Calculated properties

CsTi2Cl7 in P2/c, #13 by r2SCAN+U+rVV10 -> volume 25.9 Å³/atom [observed: volume = 26.16 Å³/atom (diffraction)]
NaRaBi in P-62m, #189 by r2SCAN+rVV10 -> volume 38.8 Å³/atom
Rb2Au3In in Pmma, #51 by DFT-PBE -> volume 30.3 Å³/atom
Hg2FeWO6 in P-1, #2 by r2SCAN+U -> volume 19.4 Å³/atom